When Nb1 Ti5 (P-62m) is calculated with r2SCAN, the volume is 17.5 Å³ per atom.

We ran r2SCAN on Co3Pt4Cu (P4/mmm) and found that its volume is 13.4 Å³ per atom.

We ran r2SCAN on Li1 P1 S1 Zr1 (R3m) and found that its volume is 18.8 Å³ per atom.

When La3 N5 W1 (I4/mcm) is calculated with r2SCAN+rVV10, the volume is 15.6 Å³ per atom.

Experiment gives Fe1 Na3 O3 (Cc) a volume of 14.05 Å³/atom (diffraction). We ran r2SCAN on Fe1 Na3 O3 (P-1) and found that its volume is 13.8 Å³ per atom.

When Cs1 Li1 S1 (Cmce) is calculated with r2SCAN+rVV10, the volume is 28.0 Å³ per atom.

When Y2Mn2O5 (C2/m) is calculated with r2SCAN+U, the volume is 13.7 Å³ per atom.

We ran r2SCAN on Al17 Mo4 S32 (P-4m2) and found that its volume is 18.4 Å³ per atom.

We ran r2SCAN on Ag1 Au4 Lu3 Y2 (R-3m) and found that its volume is 22.2 Å³ per atom.

When Cu4CrSe4 (I-42m) is calculated with r2SCAN, the volume is 19.4 Å³ per atom.

We ran r2SCAN on K1 O8 P2 Sb1 (C2/m) and found that its volume is 14.3 Å³ per atom.

Experiment gives Ag1 K1 Se1 (P4/nmm) a volume of 25.84 Å³/atom (diffraction). We ran r2SCAN on Ag1 K1 Se1 (P63/mmc) and found that its volume is 27.3 Å³ per atom.

We ran r2SCAN on Al2 Be11 C7 (R3m) and found that its volume is 7.6 Å³ per atom.

When GdCuF6 (I4/m) is calculated with r2SCAN, the volume is 16.3 Å³ per atom.

We ran r2SCAN+rVV10 on PbPt2Te3 (P-3m1) and found that its volume is 25.8 Å³ per atom.

We ran r2SCAN on Cl1 F4 K2 La1 (P4/mmm) and found that its volume is 19.9 Å³ per atom.